DFT results

Calculations on O1-NiO2 (space group P-3m1) (-3% uniaxial strain along [0001]) with r2SCAN+D3(BJ) yield a mean atomic volume of 9.5 Å³/atom. Calculations on NiAlPb (space group F-43m, No. 216) with r²SCAN yield a density ρ of 8.816 g cm⁻³, a ⟨dNN⟩ of 2.617 Å, a cell length a of 6.043 Å and an average Pb-site bond length (4 nearest neighbors) of 2.617 Å. Calculations on CoNi2InSb (space group P-6m2, No. 187) with LAK yield a density of states within about 0.2 eV of the Fermi energy of 0.844 states/eV per atom. Calculations on HfTiMoPd (space group P4mm, No. 99) (under biaxial strain of +3.6% in the (001) plane) with PBEsol yield a density of states within about 0.2 eV of the Fermi energy of 0.729 states/eV per atom, a Fermi velocity averaged over the Fermi surface of 3.575 10⁵ m/s, a strain energy per atom of 38.34 meV/atom and an average of the two in-plane principal stresses (tension taken as positive) of 10.23 GPa. With PBEsol, we obtain for ZnPbHg4S2Se4 (space group Cm, No. 8) a conduction-band effective mass of 0.24 m_e. With rev-vdW-DF2, we obtain for AuNCO (space group Pm, No. 6) (at the lattice parameters of AgNCO) a ⟨dNN⟩ of 1.430 Å and an average Au-site bond length (2 nearest neighbors) of 2.093 Å. With r²SCAN, we obtain for Sr3PbS4 (space group P4/mmm, No. 123) (at the lattice parameters of Sr3CaS4) a c13 of 20.83 GPa, a c33 of 144.6 GPa, a c44 of 22.90 GPa, a ν_VRH of 0.259, a vL (polycrystal) of 4.803 km s⁻¹ and a transverse elastic wave velocity in the polycrystal of 2.738 km s⁻¹. With r²SCAN, we obtain for WCrSi4C6 (space group P3m1, No. 156) (under biaxial strain of +2.4% in the (0001) plane) a magnetization M of 0.18 μB per atom. With PBEsol, we obtain for SrScAgTe3 (space group P2_1/m, No. 11) (remark: doubtful: the gap is so narrow that the bands may be inverted) a direction-averaged hole mass mh (harmonic mean) of 0.256 m_e. With HSE06@PBE, we obtain for Ba2NCl (space group R-3m, No. 166) a computed min. direct gap of 2.050 eV. With PBEsol, we obtain for Fe2In3 (space group P-3m1, No. 164) a c13 of 40.29 GPa, a c33 of 204.1 GPa, a c44 of 43.23 GPa, a max. atomic spin moment ms of 2.234 μ_B, a magneto-crystalline anisotropy energy per atom (positive values indicate an easy axis) of 0.039 meV/atom and a magneto-crystalline anisotropy energy (MAE) per volume (positive values favour an easy axis) of 0.342 MJ/m³. With r2SCAN+D3(BJ), we obtain for Kr (space group P6_3/mmc, No. 194) a G_VRH of 1.90 GPa, a VRH-averaged elastic modulus E of 4.75 GPa, a total energy with respect to the face-centered cubic phase of -0.01 meV/atom and a ν_VRH of 0.249. In experiments on MnS (F-43m) at ambient pressure, the volume is 21.95 Å³/atom (diffraction). Calculations on MnS (space group P42/mnm) (at 5 GPa) with MACE-MPA-0 (machine-learned potential) yield a mean atomic volume of 16.5 Å³/atom. With PET-OMat-S (machine-learned potential), we obtain for CoGeF4 (space group C2/c, No. 15) (remark: without LO-TO splitting) a highest-frequency Γ mode without LO–TO splitting of 412 1/cm. With PBEsol, we obtain for Fe4Co3Ni (space group I4/mmm, No. 139) (at the lattice parameters of Fe4Ir3Ni) a density of states within about 0.2 eV of the Fermi energy of 1.184 states/eV per atom, a near-EF spin polarization of -71.93 % and a max. atomic spin moment ms of 2.673 μ_B. Calculations on CrAg5 (space group C2/m, No. 12) with PBEsol yield a density of states within about 0.4 eV of the Fermi energy of 0.381 states/eV per atom and a max. atomic spin moment ms of 3.440 μ_B. Calculations on Mo2IrNiSi2 (space group F-43m, No. 216) (pressurized to 4 GPa) with PET-OMat-S (machine-learned potential) yield a mean atomic volume of 15.3 Å³/atom. With r²SCAN, we obtain for Y4AuAsSe2 (space group Cmmm, No. 65) a density of states within about 0.4 eV of the Fermi energy of 0.504 states/eV per atom and an energy per atom referenced to the P2/m atomic arrangement of -11.36 meV/atom. Calculations on ordered NaTa0.5Nb0.5O3 (space group Imm2, No. 44) with r2SCAN+rVV10 (remark: doubtful) yield a direction-averaged hole mass mh (harmonic mean) of 1.627 m_e. Calculations on SrTaBiO6 (space group P312, No. 149) with PBEsol yield a computed min. direct gap of 1.696 eV. Calculations on Tl2GeSe3 (space group P-1, No. 2) with PBEsol yield a mean atomic volume of 28.2 Å³/atom. Calculations on FeCo3Pd3 (space group Cm, No. 8) with EAM (force field) yield a bulk modulus B0 of 185 GPa. Calculations on GeSe (space group P6_3/mmc, No. 194) (under biaxial strain of +1.2% in the (10-10) plane) with MACE-MPA-0 (machine-learned potential) yield a strain energy per atom of 2.282 meV/atom and an average of the two in-plane principal stresses (tension taken as positive) of 1.297 GPa. With MACE-MPA-0 (machine-learned potential), we obtain for BaCo2Si (space group P6_3/mmc, No. 194) an E_form of -0.22 eV/atom.